Compound	Symmetry	Case	Method	Remark	ω_max(Γ) [1/cm]	measured
cubic VFeSb	-	fixed NbFeSb cell	PBE	without LO-TO splitting	231	-
KZn4BiO3	P-6m2, No. 187	-	MACE-MPA-0 (machine-learned potential)	without LO-TO splitting	539	-
FeIrNi2	P-3m1	-	PET-OMat-S (machine-learned potential)	without LO-TO splitting	280	-
HfZr2CN2	P3m1, No. 156	-	PET-OMAD-S (machine-learned potential)	without LO-TO splitting	601	-
Sn2CGe	P-4m2, No. 115	-	LDA	without LO-TO splitting	491	-
SnO	Pmn21	-0.5% uniaxial strain along [001]	PBE+D3(BJ)	without LO-TO splitting	461	-
HfPb4Ge5	I-4, No. 82	-	PET-OMat-S (machine-learned potential)	without LO-TO splitting	205	-
K2TiF6	P-3m1	-	PBEsol	without LO-TO splitting	591	highest zone-centre phonon 614 cm⁻¹ (trigonal, powder, Raman and INS)